Compound & Symmetry & Case & Functional & Calculated E$_{gap}$ [eV] & experiment \\
\hline
Ta2Be3Sb & P63/mmc & - & r2SCAN meta-GGA & 0.0 & - \\
CaSO4 & Cmcm & no spin & GGA-PBE & 5.9 & - \\
Lu$_{4}$TaNb$_{3}$O$_{16}$ (lutetium tantalum niobium oxide) & P2 & - & HSE06 with spin-orbit coupling & 5.2 & - \\
Hf(TeO$_{3}$)F$_{2}$ & P$\bar{1}$ & - & HSE06 hybrid DFT & 5.5 & - \\
EuH$_{2}$ (europium hydride) & Pnma & - & GGA-PBE & 0.2 & band gap = 1.85 eV (optical absorption) \\
vacancy-ordered double perovskite Rb$_{2}$PtBr$_{6}$ & - & - & an optimally tuned hybrid with spin-orbit coupling & 3.2 & - \\
K$_{2}$NaGaP$_{2}$ (potassium sodium gallium phosphide) & Ibam & - & HSE06 hybrid DFT & 2.2 & - \\
YGaO3 & P63/mmc & - & HSE06 hybrid DFT & 4.4 & - \\
LiSrH$_{3}$ (lithium strontium hydride) & P$\bar{3}$m1 & - & GW (G0W0 from r2SCAN) & 4.2 & - \\
La-Cd-Al compound La$_{2}$CdAl$_{3}$ & P6/mmm & - & r2SCAN meta-GGA & 0.0 & - \\
CsHSO4·H2O & #4 & - & HSE06 hybrid DFT & 7.3 & - \\
TlRa$_{2}$PaO$_{6}$ (thallium radium protactinium oxide) & P6$_{3}$mc & - & HSE06 hybrid DFT & 3.9 & - \\